First-principles data

| crystal | symmetry | system | method | result | expt. |
|---|---|---|---|---|---|
| c-Si | - | - | GGA-PBEsol | V/N 20.1 Å3/atom | volume 20.02 Å³/atom (300 K, diffraction) |
| CeAsS (100) surface | P4/nmm | 3.9 Å slab | GGA-PBEsol | electronic density of states near the Fermi level (within about 0.2 eV) 1.939 states/eV per atom; near-EF spin polarization 93.87 %; largest on-site spin moment 0.677 μB | - |
| AlB2 | - | (11-20) film, about 8 Å thick, with Mn for the outermost Al | DFT-LDA | E_vac − EF 5.77 eV | - |
| LiSbSn2O6 | R3 | neutral V_Sn (site 2 of 2), supercell size: 30 atoms | r2SCAN meta-GGA | theoretical widest DOS gap near the Fermi level EF 0.756 eV; theoretical energy gap between occupied and unoccupied states 0.756 eV | - |
| Ni2Pd3PtSi3 (010) surface | Amm2 | 21.1 Å slab | GGA-PBEsol | average nearest-neighbor distance ⟨dNN⟩ 2.344 angstrom; slab thickness between the outermost nuclei 19.92 angstrom; shortest nearest-neighbor distance 2.269 angstrom | - |
| wurtzite CdS | P63mc | (11-20) surface, 10.5 Å film | PBE0@PBE | E_vac − E_VBM 7.10 eV | CdS (P63mc): ionisation energy 7.26 eV (photoemission) |
| ordered Sn0.25Si0.5Ge0.25 | P3m1 | - | GFN1-xTB (tight binding) | V/N 25.1 Å3/atom | - |
| AlCo | P213 | - | GGA-PBEsol | length of lattice vector a 4.545 angstrom | - |